{"formula": "CaNiSi2", "sg": "Cmcm", "case": "(111) slab, ISPIN = 1", "xc": "PBEsol", "work function [eV]": 4.08}
{"formula": "ScFe2Sn", "sg": "I4/mmm", "case": "(310) slab", "xc": "r2SCAN", "work function [eV]": 3.22}
{"formula": "HfTa3Si2", "sg": "Cmmm", "case": "(100) surface", "xc": "r2SCAN", "work function [eV]": 4.48}
{"formula": "HfTi2C2", "sg": "R-3m", "case": "(01-15) slab", "xc": "r2SCAN", "work function [eV]": 3.73}
{"formula": "LiNiAl2", "sg": "Fm-3m", "case": "(111) slab, ISPIN = 1", "xc": "r2SCAN", "work function [eV]": 3.38}
{"formula": "Bi2SeCl", "sg": "R-3m", "case": "(0001) slab", "xc": "r2SCAN+rVV10", "work function [eV]": 5.15}
{"formula": "Ti3O", "sg": "Pmma", "case": "(011) slab", "xc": "r2SCAN", "work function [eV]": 3.78}
{"formula": "ReIr3", "sg": "P63/mmc", "case": "(30-31) slab", "xc": "r2SCAN", "work function [eV]": 5.34}
{"formula": "Ta4Al2C3", "sg": "P-3m1", "case": "(01-12) slab", "xc": "r2SCAN", "work function [eV]": 3.80}
{"formula": "In2Ta3S6", "sg": "P-62m", "case": "(0001) surface", "xc": "r2SCAN+rVV10", "work function [eV]": 4.03}
{"formula": "Nb2RePtB5", "sg": "P-3m1", "case": "(0001) slab", "xc": "r2SCAN", "work function [eV]": 5.13}
{"formula": "Ti4Al2Sb", "sg": "P4/nmm", "case": "(001) slab", "xc": "r2SCAN", "work function [eV]": 3.51}
{"formula": "Pd6Au3H", "sg": "Pmmn", "case": "(031) slab", "xc": "r2SCAN", "work function [eV]": 5.36}
{"formula": "tetragonal diplatinum silicide", "case": "(001) slab", "experiment": "Pt2Si (I4/mmm): work function = 5.17 eV (photoemission in ultrahigh vacuum)", "xc": "r2SCAN", "work function [eV]": 5.07}
{"formula": "Al3Mo8N16", "sg": "P63/mmc", "case": "(0001) slab", "xc": "r2SCAN", "work function [eV]": 7.13}
{"formula": "Sr3NTe", "sg": "Pm-3m", "case": "(110) surface", "xc": "r2SCAN", "work function [eV]": 2.74}
{"formula": "LiLaPd6B", "sg": "P42/mmc", "case": "(112) surface", "xc": "r2SCAN", "work function [eV]": 3.81}
{"formula": "Ca5Ag2Sb", "sg": "I4/mcm", "case": "(102) slab", "xc": "r2SCAN+rVV10", "work function [eV]": 3.04}
{"formula": "RuIr2Zn9", "sg": "P63/mmc", "case": "(0001) slab", "xc": "r2SCAN", "work function [eV]": 4.69}
{"formula": "Sc6Ta3C6S2Br", "sg": "P63/mmc", "case": "(0001) slab", "xc": "r2SCAN", "work function [eV]": 3.75}
{"formula": "KWO3", "sg": "Pm-3m", "case": "(210) surface", "xc": "r2SCAN+rVV10", "work function [eV]": 2.99}
{"formula": "MgHfTi2", "sg": "P-3m1", "case": "(0001) surface", "xc": "r2SCAN", "work function [eV]": 4.32}
{"formula": "Ba2PdPt", "sg": "P-3m1", "case": "(0001) slab", "xc": "r2SCAN", "work function [eV]": 2.66}
{"formula": "ScNi", "sg": "Cmcm", "case": "(111) surface, no spin", "xc": "r2SCAN", "work function [eV]": 3.56}
{"formula": "Sc2Rh3Ga9", "sg": "C2/c", "case": "(31-1) surface", "xc": "r2SCAN", "work function [eV]": 3.91}
{"formula": "L12 Pd3Sn", "case": "(221) slab", "xc": "r2SCAN", "work function [eV]": 4.53}
{"formula": "Zr4BC", "sg": "Imma", "case": "(101) slab", "xc": "r2SCAN", "work function [eV]": 4.19}
{"formula": "TaV2O6", "sg": "P42/mnm", "case": "(110) surface", "xc": "r2SCAN", "work function [eV]": 5.12}
{"formula": "η-diiron carbide", "case": "(011) slab", "xc": "r2SCAN", "work function [eV]": 4.27}
{"formula": "MnNb7S16", "sg": "Pmma", "case": "(100) slab", "xc": "r2SCAN+rVV10", "work function [eV]": 6.05}
{"formula": "CuAu2Hg2", "sg": "Cmmm", "case": "(010) slab", "xc": "r2SCAN", "work function [eV]": 4.53}
{"formula": "NaCaTa2N4", "sg": "R-3m", "case": "(01-18) surface", "xc": "PBEsol", "work function [eV]": 2.53}